compound & space group & case & method & remark & result & observed \\
\hline
In6SSe5 & Cm, no. 8 & sheet, 1 layer & PBE+D3(BJ) & - & mean nearest-neighbour (NN) spacing 2.625 angstrom; distance between the outermost atomic planes 5.433 angstrom; lattice constant a 3.992 angstrom; cell parameter along the b axis 20.70 angstrom & - \\
O4SiSn & P-42_1m, no. 113 & neutral V_{O} defect (3-fold site), 24-atom cell & PBE & - & calculated max. energy gap near EF 1.910 eV; calculated gap between the highest occupied and lowest unoccupied levels 1.910 eV & - \\
TaMoC2 & P-6m2 & - & PBE & - & density of states within about 0.4 eV of the Fermi energy 0.469 states/eV per atom & - \\
Ga3SbAs2 & P3m1 & neutral Ga interstitial, 24-atom cell, from the pure elements & LDA & doubtful: it includes the strain energy of another functional's geometry & formation energy 1.41 eV & - \\
rutile O2V & P4_2/mnm, no. 136 & (100) slab, 6.8 Å film & r2SCAN & doubtful: it includes the strain energy of another functional's geometry & γ_surf 0.86 J/m² & - \\
cubic AsGa & - & Cd_{Ga} defect, 1 in 16 & PET-OMat-S (machine-learned potential) & - & energy of substitution 0.79 eV & - \\
MoNW & I4_1md, no. 109 & (110) slab, 6.0 Å film & r2SCAN & - & work function φ 4.17 eV & - \\
AuCu I & - & (110) slab, 4.0 Å film & r2SCAN & - & work function φ 5.14 eV & - \\
AlInO3 & P6_3/mmc, no. 194 & neutral V_{Al} defect, 30-atom cell, from the pure elements & PBE+D3(BJ) & doubtful: it includes the strain energy of another functional's geometry & formation energy 11.66 eV & - \\
Ag2Ga2SSe3 & C2, no. 5 & - & PBEsol & - & density 5.559 g/cm3; mean nearest-neighbour (NN) spacing 2.389 angstrom; lattice constant a 12.33 angstrom; cell parameter along the b axis 5.904 angstrom; cell length c 5.793 angstrom; cell angle beta (conventional cell) 117.8 deg & - \\
Al2GaLuO6 & Cm, no. 8 & - & MACE-MPA-0+D3(BJ) (machine-learned potential) & - & volume per atom 11.2 Å3/atom & - \\
AlN5Sc2Y2 & Cm, no. 8 & Pb_{Sc} defect (site 1 of 2), 25% Pb & PBE & doubtful: the moment doesn't fit the electron count, so bands are partly filled on this k-mesh & net magnetic moment of the simulation cell (spin only) 0.857 μB; maximum local spin moment 0.147 μB & - \\
AlAsGaN & R3m, no. 160 & - & r2SCAN & - & formation energy from the elements -0.37 eV/atom & - \\
CMo2Si & Pmn2_1, no. 31 & (100) slab, 6.0 Å film & LDA & - & work function φ 4.82 eV & - \\
GeHfO4 & Cmmm, no. 65 & (100) slab, 12.9 Å film & LDA & - & conduction band minimum below the vacuum level 6.96 eV & - \\
AuCuSn2 & P-3m1, no. 164 & - & PET-OMAD-S (machine-learned potential) & - & elastic stiffness constant C44 36.56 GPa & - \\
CoPdNi & I4mm & (100) surface, 6.6 Å film & PBE & - & mean nearest-neighbour (NN) spacing 2.444 angstrom; distance between the top and bottom atomic planes of the slab 5.294 angstrom; smallest interatomic separation 2.356 angstrom & - \\
SiSn & Cm & - & PBE & doubtful & density of states within about 0.2 eV of the Fermi energy 0.066 states/eV per atom & - \\
AsCoLi & P4/nmm, no. 129 & (100) slab, 9.4 Å film & PBE & - & work function φ 4.19 eV & - \\
Al5GaP6 & P3m1, no. 156 & - & PBEsol & - & lattice constant a 3.857 angstrom; cell length c 19.01 angstrom & - \\
Mn2P2Sr & P-3m1, no. 164 & (11-20) slab, 7.5 Å film & PBEsol & - & mean nearest-neighbour (NN) spacing 2.380 angstrom; distance between the top and bottom atomic planes of the slab 6.048 angstrom; smallest interatomic separation 2.233 angstrom & - \\
Ni3S2 & R32 & (0001) surface, 9.3 Å film & PBEsol & - & density of states within about 0.2 eV of the Fermi energy 0.871 states/eV per atom & - \\
MgSe2Zn & R3m, no. 160 & (11-20) slab, 8.2 Å film & PET-OMAD-S (machine-learned potential) & - & γ_surf 0.41 J/m² & - \\
orthorhombic GeN2Zn & Pna2_1, no. 33 & - & PBEsol & - & lattice constant a 5.444 angstrom; cell parameter along the b axis 6.409 angstrom; cell length c 5.187 angstrom; density 6.094 g/cm3; mean nearest-neighbour (NN) spacing 1.899 angstrom; smallest interatomic separation 1.857 angstrom & a = 6.45, b = 5.462, c = 5.193 Å (ordered orthorhombic, wurtzite-derived, powder X-ray diffraction, on the paper's own axes) \\